First-principles data

ordered Hg₀.₂₅Zn₀.₇₅S₀.₂₅Te₀.₇₅ (P3m1) by r2SCAN → a-axis lattice constant 4.270 Å, c lattice constant 14.12 Å, volumetric mass density 6.046 g cm⁻³, average nearest-neighbor distance ⟨dNN⟩ 2.563 Å
YAu₂Mg₂ (I4/mmm), in the YAu₂Al₂ lattice by r2SCAN → bulk resistivity × MFP, c direction 12.10 10⁻¹⁶ Ω m²
ordered YSc₀.₅In₀.₅N₂ (P4/mmm), (001) biaxial strain, ε = -1.5% by r2SCAN → E_strained − E_unstrained 7.722 meV/atom, average in-plane stress (σxx + σyy)/2 (tensile > 0) -6.093 GPa
Cs₃AuI₂ (I4/mmm) by HSE06 → c13 2.55 GPa, c33 19.36 GPa, c44 2.46 GPa, νH 0.285, polycrystalline longitudinal elastic wave velocity vl 1.837 km s⁻¹, transverse acoustic velocity vT in polycrystalline form 1.007 km s⁻¹
Sc₄La₃BiO₁₂ (P1), +2% (001) biaxial strain, out-of-plane dimension fixed by PBEsol → average in-plane stress (σxx + σyy)/2 (tensile > 0) 5.284 GPa
monoclinic wolframite scandium niobate by optB86b-vdW → computed Eg (direct) 3.584 eV [measured: band gap = 4.8 eV (monoclinic wolframite-type, powder, UV-vis diffuse reflectance)]
BaV₂PdO₈ (P3̄), (112̄0) biaxial strain, ε = -1% by PBEsol → computed energy gap 1.78 eV
ordered In₀.₅Ga₀.₅P₀.₅Sb₀.₅ (R3m) by r2SCAN (remark: without LO-TO splitting) → ω_max(Γ) 345 cm⁻¹